{"formula": "La2OSe2", "sg": "Cmc21", "case": "(100)-oriented surface, 8.3 Å slab", "xc": "r2SCAN+rVV10", "calculated band-gap energy [eV]": 2.33}
{"formula": "Ti4PdAu", "sg": "P4/mmm", "xc": "HISS", "average volume per atom [Å³/atom]": 16.3}
{"formula": "FrScSe2", "sg": "P63/mmc", "case": "(11-20)-oriented surface, 6.0 Å slab", "xc": "r²SCAN", "ionization potential [eV]": 3.89}
{"formula": "Nb2Au", "sg": "P4/nmm", "case": "(100)-oriented surface, 5.0 Å slab", "xc": "HISS+SOC", "remark": "doubtful: it includes the strain energy of another functional's geometry", "surface energy per unit area [J m⁻²]": 2.29}
{"formula": "Al5B20CN24", "sg": "P1", "xc": "PBEsol", "largest single-site spin moment (m_max) [Bohr magnetons]": 0.266}
{"formula": "K3RbAl4As4O2", "sg": "P1", "xc": "PBEsol+D3(BJ)", "effective mass of electrons [m0]": 0.21}
{"formula": "K2LiAgSe2", "sg": "P-4m2", "xc": "r²SCAN", "bulk modulus B [GPa]": 30}
{"formula": "Nb4RhPt3", "sg": "P4/mmm", "xc": "PBEsol", "wavenumber of the lowest-lying optical phonon at the Brillouin zone centre (negative if imaginary) [1/cm]": 61.42}
{"formula": "ZrPtSi", "sg": "P63mc", "xc": "r2SCAN+rVV10", "density of states within about 0.4 eV of the Fermi energy [states/eV per atom]": 0.241}
{"formula": "CsAgZrF6", "sg": "P312", "case": "V_F^0, 54-atom host supercell", "xc": "r²SCAN", "calculated max. energy gap near EF [eV]": 1.536, "calculated ε(lowest unoccupied) − ε(highest occupied) [eV]": 1.268}
{"formula": "Tl4SSe", "sg": "C2/m", "case": "(010) surface, 6.5 Å film", "xc": "PBEsol", "calculated minimum vertical band gap [eV]": 0.571}
{"formula": "chalcopyrite CuInS2", "sg": "I-42d", "xc": "PET-OMat-S (machine-learned potential)", "average volume per atom [Å³/atom]": 21.7, "experiment": "volume 21.22 Å³/atom (diffraction)"}
{"formula": "TaNbCAs", "sg": "P-6m2", "case": "Bi_As (next to 6 Nb), site fraction 1/8", "xc": "PBEsol", "ΔE_sub [eV]": 2.30}
{"formula": "V2O5", "sg": "Fdd2", "case": "neutral H interstitial, 28-atom cell", "xc": "r²SCAN", "displacement d_max of the most displaced host atom [Å]": 0.283}
{"formula": "MgHf2Ir3", "sg": "P4/mmm", "case": "(110)-oriented surface, 8.9 Å slab", "xc": "PBEsol", "surface energy per unit area [J m⁻²]": 1.97}
{"formula": "Mg6Si2N", "sg": "Fm-3m", "case": "(111)-oriented surface, 9.8 Å slab", "xc": "HSE06", "electron affinity [eV]": 3.53}
{"formula": "CsIO3", "sg": "Pmn21", "case": "Ge_I, site fraction 1/6", "xc": "LDA", "total magnetization of the cell [Bohr magnetons]": 1, "largest single-site spin moment (m_max) [Bohr magnetons]": 0.340}
{"formula": "VB2F8", "sg": "C2/m", "case": "neutral Cu interstitial, 33-atom cell, from the pure elements", "xc": "rVV10", "formation enthalpy [eV]": 3.32}
{"formula": "Nb6Mo5Rh", "sg": "C2/m", "case": "neutral Nb vacancy (next to 6 Mo and 2 Rh), 24-atom cell, from the pure elements", "xc": "PBEsol", "formation enthalpy [eV]": 4.22}
{"formula": "BaCaZn", "sg": "P4/nmm", "xc": "PET-OMat-S (machine-learned potential)", "enthalpy of formation [eV per atom]": -0.14}
{"formula": "rhombohedral BiAlO3", "sg": "R3c", "case": "Y substituting for Bi, 12.5% Y", "xc": "HSE06", "a [Å]": 5.345, "unit cell dimension c [Å]": 13.27, "⟨dNN⟩ (dopant site, 6-fold coordination) [Å]": 2.361, "change in cell volume per atom [%]": -1.625}
{"formula": "MgCr6P4", "sg": "P-6m2", "case": "neutral Cr-on-P antisite (9-fold site), 33-atom cell", "xc": "PBEsol", "density of states within about 0.4 eV of the Fermi energy [states/eV per atom]": 1.014, "spin polarization P close to the Fermi level [%]": -1.63, "total magnetization of the cell [Bohr magnetons]": 1.932, "largest single-site spin moment (m_max) [Bohr magnetons]": 0.293}
{"formula": "NiAl5", "sg": "P4/mmm", "case": "(110)-oriented surface, 9.9 Å slab", "xc": "HLE17", "density of states within about 0.2 eV of the Fermi energy [states/eV per atom]": 0.377}
{"formula": "Cs2K2Mg4Sb3As", "sg": "I4mm", "xc": "r²SCAN", "speed of sound (shear waves, polycrystal) [km s⁻¹]": 1.816, "θD^el [K]": 185.8}
{"formula": "MnPdS2", "sg": "R-3m", "xc": "HSE06", "calculated band-gap energy [eV]": 0.00}
{"formula": "Cs4IrO4", "sg": "C2/m", "xc": "HSE06", "remark": "doubtful: it includes the strain energy of another functional's geometry", "enthalpy of formation [eV per atom]": -1.14}
{"formula": "CoAg3TiAl3", "sg": "P2", "xc": "PBEsol", "crystal density [g/cm³]": 7.023, "average nearest-neighbor distance [Å]": 2.602, "a [Å]": 4.669, "lattice constant b [Å]": 5.671, "unit cell dimension c [Å]": 4.730, "β (conventional cell) [°]": 105.2}
{"formula": "Sc3InC", "sg": "R-3m", "xc": "r2SCAN+SOC", "remark": "doubtful: the average over energy may be far from the value at the Fermi level itself, and can even change the other way", "density of states within about 0.4 eV of the Fermi energy [states/eV per atom]": 0.208}
{"formula": "Ba3ZrRu2O9", "sg": "P63/mmc", "case": "Mo substituting for Ru, 1 in 4", "xc": "r²SCAN", "a [Å]": 5.822, "unit cell dimension c [Å]": 14.29, "⟨dNN⟩ (dopant site, 6-fold coordination) [Å]": 1.959, "change in cell volume per atom [%]": 0.797}
{"formula": "MgCd4O5", "sg": "I4/mmm", "xc": "HISS", "calculated band-gap energy [eV]": 2.07}
{"formula": "Mg14ZrNi", "sg": "P-6m2", "xc": "r2SCAN+rVV10+SOC", "density of states within about 0.4 eV of the Fermi energy [states/eV per atom]": 0.460}
{"formula": "MgHg2Te3", "sg": "Cc", "case": "Sb_Te (site 1 of 3), site fraction 1/18", "xc": "r2SCAN+D3(BJ)", "calculated max. energy gap near EF [eV]": 0.667, "calculated ε(lowest unoccupied) − ε(highest occupied) [eV]": 0.000}